DFT results

- AgCl4Cu2 (No. 111): GFN1-xTB (tight binding) V/N 26.1 Å3/atom
- C8H9NOS (No. 2), at 3 GPa: r2SCAN+D3(BJ) calculated minimum direct band gap 3.574 eV
- BiLu2N (No. 129): r2SCAN+SOC V/N 21.7 Å3/atom
- Au2Cr2O7 (No. 12): SevenNet-0 (machine-learned potential) (remark: doubtful: it relaxed to a cell whose proportions differ from the given one's by over 8%) V/N 16.0 Å3/atom
- La2LiO6Ru (No. 12): WC calculated VBM–CBM gap 0.17 eV
- Mo15Ti (No. 221): GGA-PBEsol V/N 15.3 Å3/atom
- Bi2S3 (bismuth(III) sulfide) (No. 14): r2SCAN+D3(BJ) conduction-band effective mass 0.21 m0; vs measured: Bi2S3 (Pnma): electron mass = 0.76 m_e (polycrystal, 3.4e+19 carriers per cm³, 295 K)
- DyHgPb (No. 216): PBEsol+U V/N 28.6 Å3/atom
- In3As2Sb (P-3m1), +1.2% uniaxial strain along [0001]: r²SCAN V/N 24.9 Å3/atom
- Lu4CO3 (Cmmm), -3% biaxial strain in the (001) plane: MACE-MPA-0 (machine-learned potential) V/N 12.9 Å3/atom
- α-oxygen, -4.5% (100) biaxial strain: r2SCAN0 calculated VBM–CBM gap 5.46 eV
- Cu7Pd2Sn3 (No. 156): GGA-PBEsol V/N 14.4 Å3/atom
- Ta11Cr (Cmmm), +1.6% biaxial strain in the (100) plane, other dimensions held: PET-OMat-S (machine-learned potential) energy relative to the unstrained structure 10.79 meV/atom, mean in-plane stress σ∥ (positive = tensile) 5.934 GPa
- AsCsNa2 (No. 225): GW (G₀W₀@PBE) calculated minimum direct band gap 1.203 eV
- CCr2PtW (No. 123): SCAN total magnetic moment per atom 0.00 μB per atom
- Co4CrHf5 (No. 123): HSE (remark: doubtful) V/N 16.9 Å3/atom